Computed values

## Sc6O (space group P-31m), at 2 GPa
DFT-PBEsol results
near-Fermi-level density of states (DOS, window half-width ≈ 0.2 eV): 1.440 states/eV per atom

## Sb$_{4}$S$_{5}$ (space group P2$_{1}$, monoclinic), external pressure of 1 GPa
r²SCAN+D3(BJ) results
maximum first-shell bond length around antimony: 2.509 Å
relative volume change: -6.855 %

## Ca$_{3}$Sb$_{2}$S$_{4}$Te$_{2}$ (space group R-3m, rhombohedral), (0001)-plane biaxial strain: +1.5%
MACE-MPA-0+D3(BJ) (machine-learned potential) results
min. optical phonon freq. at Γ (imag. as negative): 29.91 cm-1

## ZnLiKTe$_{2}$ (space group I-4m2, tetragonal)
SOGGA results
calculated electronic band gap: 1.6 eV

## CuNi$_{7}$ (space group Fm-3m, cubic)
DFT-r2SCAN results
volume per atom: 11 A^3/atom

## Cd$_{4}$As$_{5}$P$_{3}$ (space group P2, monoclinic)
PET-OMAD-S (machine-learned potential) results
aggregate shear-wave velocity V$_{S}$: 1.999 km s⁻¹
Debye temperature Θ$_{D}$ from the average sound velocity: 231.6 K

## Rb$_{2}$SCl$_{6}$ (space group Fm-3m, cubic), +0.5% strain applied along the [111] axis
DFT-r2SCAN results
E(ε) − E(0): 0.053 meV/atom
uniaxial stress (tension positive): 0.126 GPa

## Al$_{5}$TiRh$_{4}$ (space group P4/mmm, tetragonal), lattice parameters set to Rh$_{4}$CuAl$_{5}$ values
revTPSS results
near-Fermi-level density of states (DOS, window half-width ≈ 0.2 eV): 0.301 states/eV per atom

## SnLa$_{4}$Ge$_{3}$ (space group Cm, monoclinic)
DFT-r2SCAN results
min. optical phonon freq. at Γ (imag. as negative): 61.34 cm-1

## V$_{2}$CSn MAX phase
DFT-HSE06 results
volume per atom: 13 A^3/atom

## Cd$_{3}$Zn$_{2}$S$_{3}$Te$_{2}$ (space group C2, monoclinic)
DFT-r2SCAN results
static k value: 10

## Sc2HfO (space group P63/mmc)
DFT-r2SCAN results
near-Fermi-level density of states (DOS, window half-width ≈ 0.2 eV): 0.796 states/eV per atom

## Hf2GaSi3 (space group R-3m)
PET-OMAD-S (machine-learned potential) results
min. optical phonon freq. at Γ (imag. as negative): -35.69 cm-1

## Al$_{2}$In$_{2}$P$_{3}$N (space group Pmm2, orthorhombic)
DFT-PBEsol results
ΔE$_{f}$: -0.3 eV per atom

## Sn$_{3}$PbTeSe$_{3}$ (space group Amm2, orthorhombic)
DFT-PBEsol results
G$_{VRH}$: 25.11 GPa
VRH Young's modulus: 63.70 GPa
polycrystalline Poisson's ratio ν (Hill average): 0.268
longitudinal sound velocity v$_{l}$ (polycrystalline): 3.406 km s⁻¹
aggregate shear-wave velocity V$_{S}$: 1.917 km s⁻¹
Debye temperature Θ$_{D}$ from the average sound velocity: 208.7 K

## LaAs$_{2}$O$_{4}$I (space group P4/mmm, tetragonal)
SevenNet-0 (machine-learned potential) results
ΔE$_{f}$: -1.7 eV per atom

## TaCa$_{3}$N$_{3}$ (space group Cmcm, orthorhombic)
DFT-PBEsol results
remark: doubtful
static k value: 20

## 33R-SiC, +3% (0001) biaxial strain, out-of-plane dimension fixed
DFT-HSE06 results
calculated minimum vertical band gap: 4.030 eV
expt.: unstrained SiC (3C, F-43m): smallest direct gap 6.0 eV (298 K)

## GaSb, (001)-plane biaxial strain: -1%
DFT-HSE06 results
calculated electronic band gap: 0.9 eV
expt.: unstrained GaSb (F-43m): band gap 0.8 eV (80 K, optical absorption edge)

## MnTi$_{3}$Co$_{4}$ (space group Im-3m, cubic)
r²SCAN+rVV10 results
volume per atom: 13 A^3/atom

## Sr$_{2}$GeI$_{6}$ (space group R-3m, rhombohedral)
DSH results
remark: doubtful: the k-mesh, or the interpolation on it, may be too coarse
calculated electronic band gap: 3.7 eV

## TaZrScO$_{6}$ (space group P4$_{2}$nm, tetragonal), (001)-plane biaxial strain: +2.4%
DFT-HSE06 results
min. optical phonon freq. at Γ (imag. as negative): 54.72 cm-1

## rhombohedral BiBaO$_{3}$ (space group R-3, rhombohedral)
optB88-vdW results
volume per atom: 17 A^3/atom
expt.: volume 16.58 Å³/atom (diffraction)

## TiZrHf$_{2}$N$_{4}$ (space group P-6m2, hexagonal)
DFT-PBEsol results
remark: without LO-TO splitting
highest-frequency Γ mode without LO–TO splitting: 670 cm-1

## InSb$_{2}$Te (space group P-1, triclinic), -1.5% (010) biaxial strain, out-of-plane dimension fixed
DFT-PBEsol results
remark: without LO-TO splitting
highest-frequency Γ mode without LO–TO splitting: 156 cm-1

## Ta3Ga3B (space group Imm2)
DFT-r2SCAN results
average nearest-neighbor distance around Ga (CN = 2): 2.251 Å

## In6Sb3Te2Se (space group C2/m)
MACE-MPA-0 (machine-learned potential) results
remark: without LO-TO splitting
highest-frequency Γ mode without LO–TO splitting: 110 cm-1

## Al$_{2}$Ga$_{3}$N$_{4}$As (space group Cm, monoclinic)
DFT-PBEsol results
volume per atom: 13 A^3/atom

## kesterite ZnAg$_{2}$SiS$_{4}$
PET-MAD-S 1.6 (machine-learned potential) results
remark: without LO-TO splitting
highest-frequency Γ mode without LO–TO splitting: 474 cm-1

## In$_{2}$Rh (space group Fm-3m, cubic)
WC results
ΔE$_{f}$: -0.3 eV per atom

## CsCl-type AlPd, +3.38% shear, axes [110] and [001]
MACE-MPA-0 (machine-learned potential) results
remark: without LO-TO splitting
highest-frequency Γ mode without LO–TO splitting: 235 cm-1

## A15 IrV$_{3}$, +3.6% (111) biaxial strain, out-of-plane dimension fixed
DFT-PBEsol results
remark: without LO-TO splitting
highest-frequency Γ mode without LO–TO splitting: 296 cm-1